DFT results

| formula | symmetry | system | measured | theory | remark | result |
|---|---|---|---|---|---|---|
| Sc2HfZr2Co2 | P1, no. 1 | - | - | HSE06 | - | DOS near E_F (about ±0.4 eV) 0.826 states/eV per atom |
| Ag2CuF4 | Cmce, no. 64 | (001) biaxial strain, ε_∥ = +1%, ε_⊥ = 0 | - | PBEsol+DMFT | - | maximum dynamically screened moment of a d shell in the paramagnetic state 0.938 μB; largest instantaneous d-shell magnetic moment 0.980 μB |
| CaFeGe2 | Cmcm | - | - | r2SCAN | - | cell parameter a 4.378 Å; cell parameter along the b axis 17.23 Å; cell parameter along the c axis 4.108 Å; theoretical density 5.170 g/cm³; avg. NN distance r_NN 2.580 Å |
| Cs2CdGeO4 | I-4, no. 82 | - | - | MACE-MPA-0 (machine-learned potential) | without LO-TO splitting | maximum zone-center phonon frequency (no LO-TO splitting) 698 cm^-1 |
| Mg3Zn3Se5Te | P3m1 | - | - | SevenNet-l3i5 (machine-learned potential) | - | average volume per atom 26.5 Å³ per atom |
| Ti7Sb | I4/mmm | - | - | r2SCAN | - | DOS near E_F (about ±0.2 eV) 1.136 states/eV per atom |
| SrRu2O6 | P-31m, no. 162 | +0.75% (11-20) biaxial strain | - | N12 | - | average volume per atom 13.6 Å³ per atom |
| Ga4STe5 | C2/m | - | - | BEEF-vdW | - | DOS near E_F (about ±0.2 eV) 0.392 states/eV per atom |
| NaLiBa2Nb4O12 | I4/mmm, no. 139 | - | - | CHGNet 0.3.0 (machine-learned potential) | - | average volume per atom 13.5 Å³ per atom |
| Tl3VF7 | Cm, no. 8 | - | - | PBE+U | - | E_f -2.56 eV atom⁻¹ |
| Mg4Zn3O7 | R-3m, no. 166 | pressure: 8 GPa | - | r2SCAN | - | average volume per atom 9.1 Å³ per atom |
| beta-MoB | - | - | MoB (I41/amd): volume = 10.23 Å³/atom (diffraction) | r2SCAN | - | average volume per atom 10.3 Å³ per atom |